| Formula | Space group | Case | lab value | Method | Remark | Highest phonon wavenumber at q = 0 (without LO–TO splitting) [1/cm] |
|---|---|---|---|---|---|---|
| La<sub>2</sub>Rh | #164 | - | - | rev-vdW-DF2 | without LO-TO splitting | 138 |
| ZrIn<sub>2</sub>Ga | #139 | - | - | r2SCAN | without LO-TO splitting | 191 |
| S1 Sc1 Se3 Y1 Zn1 | No. 1 | in the ZnScInSSe3 lattice | - | r2SCAN | without LO-TO splitting | 345 |
| LaCuSb2 | P4/nmm | - | - | r2SCAN | without LO-TO splitting | 169 |
| WSi | P4/nmm | -1% uniaxial strain along [100] | - | HSE06 | without LO-TO splitting | 401 |
| Sn<sub>2</sub>PbSi | #5 | - | - | HSE06 | without LO-TO splitting | 408 |
| ordered Cd<sub>0.25</sub>Hg<sub>0.25</sub>Zn<sub>0.5</sub>Se | #156 | - | - | PET-OMat-S (machine-learned potential) | without LO-TO splitting | 212 |
| LiCu<sub>3</sub> | #221 | applied [110]–[001] shear of +3.6% | - | rev-vdW-DF2 | without LO-TO splitting | 434 |
| HfW | #129 | - | - | r2SCAN | without LO-TO splitting | 187 |
| Mg<sub>6</sub>SeTe<sub>5</sub> | #146 | biaxially strained by +3% in the (10-10) plane | - | PBE0 | without LO-TO splitting | 267 |
| Co2RhNi3Cd6 | Immm | - | - | SevenNet-l3i5 (machine-learned potential) | without LO-TO splitting | 201 |
| YAuO<sub>2</sub> | #166 | - | - | r2SCAN+D3(BJ)-ATM | without LO-TO splitting | 663 |
| ordered PbSe<sub>0.6</sub>Te<sub>0.4</sub> | #71 | pressurized to 1 GPa | - | GFN1-xTB (tight binding) | without LO-TO splitting | 186 |
| Cd2STe | Pmn21 | at 0.5 GPa | - | r2SCAN | without LO-TO splitting | 271 |
| Be<sub>2</sub>AgGaSe<sub>4</sub> | #121 | - | - | PBEsol | without LO-TO splitting | 485 |
| Y<sub>2</sub>ScPt<sub>6</sub>Pd<sub>3</sub> | #12 | biaxially strained by +1.5% in the (010) plane | - | PET-MAD-S 1.6 (machine-learned potential) | without LO-TO splitting | 203 |
| chromium diarsenide | #194 | - | - | PBEsol | without LO-TO splitting | 405 |
| SnPtS<sub>2</sub>Te<sub>2</sub> | #156 | - | - | rev-vdW-DF2 | without LO-TO splitting | 267 |
| iron disilicide | #225 | biaxially strained by -0.5% in the (111) plane | - | HSE06 | without LO-TO splitting | 336 |
| NaAgAl<sub>2</sub>S<sub>4</sub> | #82 | biaxially strained by +1% in the (001) plane | - | r2SCAN | without LO-TO splitting | 447 |
| Cs<sub>2</sub>LiInCl<sub>6</sub> | #164 | - | Cs2LiInCl6 (R-3m): highest zone-centre phonon = 321 cm⁻¹ (powder, Raman) | r2SCAN | without LO-TO splitting | 342 |
| CaCo<sub>2</sub>P<sub>2</sub> | #139 | - | - | PBEsol | without LO-TO splitting | 375 |
| Rb<sub>3</sub>K<sub>3</sub>TeS<sub>2</sub>Se<sub>3</sub> | #146 | ε_[1-100] = -1.5%, uniaxial | - | HSE06 | without LO-TO splitting | 373 |
| HfTaIn4 | P4/mmm | -2% biaxial strain in the (001) plane | - | PBEsol | without LO-TO splitting | 171 |
| triclinic CuWO4 | P-1 | - | highest zone-centre phonon = 905.9 cm⁻¹ (single crystal, Raman scattering) | MACE-MPA-0 (machine-learned potential) | not the ground state; without LO-TO splitting | 783 |
| gamma-germanium(IV) nitride | - | - | highest zone-centre phonon = 856 cm⁻¹ (powder, Raman spectroscopy) | r2SCAN | without LO-TO splitting | 853 |
| Mn3Al2Sn | P-3m1 | - | - | MACE-MPA-0 (machine-learned potential) | without LO-TO splitting | 269 |
| Nb<sub>2</sub>V<sub>3</sub>Fe | #166 | biaxially strained by +3% in the (0001) plane | - | HSE06 | without LO-TO splitting | 405 |
| lithium indium telluride | #164 | - | - | r2SCAN | without LO-TO splitting | 235 |
| Rh2In3 | P-3m1 | -1.6% uniaxial strain along [0001] | - | r2SCAN | without LO-TO splitting | 213 |
| Ag<sub>2</sub>CaSnCl<sub>6</sub> | #146 | at the lattice parameters of Ag<sub>2</sub>PbSnCl<sub>6</sub> | - | PBEsol | without LO-TO splitting | 220 |
| MoPtNi<sub>2</sub> | #119 | - | - | SevenNet-0 (machine-learned potential) | doubtful: it relaxed to a cell whose proportions differ from the given one's by over 8%; without LO-TO splitting | 193 |